Calculations on In(Al) (site 3 of 7) in ordered Ga0.125Al0.875Sb (space group P3m1) (on 1 of 21 sublattice sites) with DFT (PBEsol) yield a calculated widest gap in the density of states around E_F of 0.483 eV and a calculated energy separation between the highest filled and lowest empty states of 0.483 eV.
Calculations on Si(P) in Ag3PO4 (space group P-1) (on 1 of 4 sublattice sites) with hybrid DFT (HSE06) yield a calculated widest gap in the density of states around E_F of 1.629 eV and a calculated energy separation between the highest filled and lowest empty states of 0.000 eV.
As measured, undoped CuSiO3 (dehydrated dioptase, R-3) has a band gap of 3.52 eV (powder, 300 K, UV-VIS reflectance). With hybrid DFT (HSE06), we obtain for Li(Cu) in CuSiO3 (space group Pmma) (on 1 of 8 sublattice sites) (remark: not the ground state; doubtful) a calculated widest gap in the density of states around E_F of 2.647 eV.
With hybrid DFT (HSE06), we obtain for Ga(Ge) in Na2GeS3 (space group P21/c) (12.5% Ga doping) a calculated widest gap in the density of states around E_F of 3.065 eV, a calculated energy separation between the highest filled and lowest empty states of 0.509 eV, a total spin moment m_s of the cell of 1 μ_B and a max. atomic spin moment m_s of 0.477 μ_B.
Measurements on undoped Si3N4 (amorphous) find a band gap of 5.0 eV (298 K). With B3PW91, we obtain for Pb substituting for Si in β-Si3N4 (space group P63/m) (8.33% Pb) a calculated widest gap in the density of states around E_F of 4.446 eV and a calculated energy separation between the highest filled and lowest empty states of 4.446 eV.
Calculations on Pb4Sn3S6Se (space group Cm) with hybrid DFT (HSE06) yield a calculated widest gap in the density of states around E_F of 0.511 eV and a calculated energy separation between the highest filled and lowest empty states of 0.511 eV.
Calculations on ordered Cd0.25Zn0.75S0.75Te0.25 (space group Cm) with r2SCAN+D3(BJ) yield a calculated widest gap in the density of states around E_F of 0.757 eV and a calculated energy separation between the highest filled and lowest empty states of 0.757 eV.
Calculations on K2HfTeO6 (space group Fm-3m) with DD-r2SCANH yield a calculated widest gap in the density of states around E_F of 5.656 eV and a calculated energy separation between the highest filled and lowest empty states of 5.656 eV.